Formula	Symmetry	System	Method	Remark	Electron affinity [eV]	experiment
Sb2SSeTe	R3m, No. 160	nanosheet, 2L	r²SCAN+D4	doubtful	4.4	-
antimony(III) sulfide	C2/m, No. 12	nanosheet, 2L	PBE+D3(BJ)	-	4.8	-
3R-MoSSe	R3m	sheet, 2 layers	TPSS	doubtful	3.8	-
KNaF2	R-3m	(11-20) surface, 5.2 Å film	HSE06@PBE	-	1.0	-
GaScO3	P3m1, No. 156	nanosheet, thickness 1 layer	HSE06	doubtful	4.2	-
MgGeBr6	-	nanosheet	PBE	-	5.6	-
beta-gallia	-	(100) surface, slab thickness = 17.9 Å	RPBE	-	4.5	electron affinity = 4 eV (single crystal, (100) face, photoemission spectroscopy)
güggenite (MgCu2O3)	-	(100) surface, slab thickness = 8.1 Å	PW91	-	4.4	-
In2GaP3	Imm2, No. 44	(010) surface, slab thickness = 18.2 Å	WC	-	4.1	-
ordered Cd0.2Zn0.8S0.6Te0.4	R3m, No. 160	(11-20) surface, slab thickness = 8.3 Å	HSE06	-	3.5	-
MgZnF4	Cmmm	(100) surface, 13.4 Å film	PBE	-	4.7	-
m-hafnium dioxide	-	(001) surface, slab thickness = 5.2 Å	MS2	doubtful: the cells may differ in a second way, such as a distortion that only some of them made, so their differences needn't come from the stated change	2.8	HfO2 (phase not stated): electron affinity = 2.7 eV
zinc-blende aluminum nitride	-	(110) surface, slab thickness = 9.3 Å	r²SCAN+rVV10	-	2.8	AlN (phase not stated): electron affinity = 1.9 eV (clean surface, approximate)
demicheleite-(I) (BiSI)	Pnma	(010) surface, 6.2 Å film	PBE+D3	-	3.8	BiSI (Pnma): electron affinity = 4.3 eV (film, nanostructure, UPS ionisation energy minus optical gap)
InGa5N6	P31m, No. 157	(10-10) surface, slab thickness = 4.9 Å	HSE06@PBE	-	4.3	-
GeSiCSn	P3m1, No. 156	(11-20) surface, slab thickness = 7.4 Å	PBEsol+D3	-	4.3	-
TiO2-II	Pbcn	(010) surface, 11.0 Å film	PBE	-	4.4	TiO2 (rutile, P42/mnm): electron affinity = 4 eV (single crystal, derived from Au barrier height, assuming effective mass 9 m0, Au Schottky barrier)
Bi2Sb2STe5	Pm	sheet, 2 layers	PBE+D3	doubtful	4.8	-
ordered In0.5Ga0.5Se	R3m, No. 160	nanosheet, thickness 1 layer	MS2	doubtful	4.3	-
SnGeSeTe	R3m	(11-20) surface, 14.9 Å film	PBE	-	4.1	-
HfSnO4	C2/m, No. 12	(100) surface, slab thickness = 10.5 Å	HSE06@PBE	-	4.0	-
W2MoS3Se3	-	substitutional Br impurity at the S site (site 2 of 3) in a sheet, 1/9 substitution	HSE06@PBE	-	3.5	-
GaAlO3	R3c	(11-20) surface, 9.8 Å film	RPBE	-	4.5	-
digold trioxide	Fdd2, No. 43	(010) surface, slab thickness = 13.0 Å	PBE	-	6.3	-
yttrium(III) oxide	R-3c, No. 167	(0001) surface, slab thickness = 10.1 Å	PBEsol	-	0.5	Y2O3 (Ia-3): electron affinity = 1.84 eV
ordered Ge0.5Si0.5O2	P21/c, No. 14	(010) surface, slab thickness = 8.7 Å	revPBE+D3(BJ)	-	5.3	-
CaMgH4	P21/m, No. 11	(100) surface, slab thickness = 17.3 Å	SCAN	-	3.2	-
ordered ScSbSe2Te0.75S0.25	-	nanosheet	PBEsol	doubtful	4.0	-
B2 rubidium bromide	-	(110) surface, slab thickness = 17.3 Å	PBE	-	1.2	-
tetragonal double perovskite Sr2GaSbO6	-	(100) surface, slab thickness = 11.0 Å	r²SCAN+D3(BJ)	-	4.7	-
ordered W0.5Mo0.5O2	Cm, No. 8	nanosheet, thickness 1 layer	PBE+D3(BJ)	-	5.3	-
ordered Hf0.5Ti0.5O2	P21, No. 4	(100) surface, slab thickness = 4.9 Å	PBE	-	4.6	-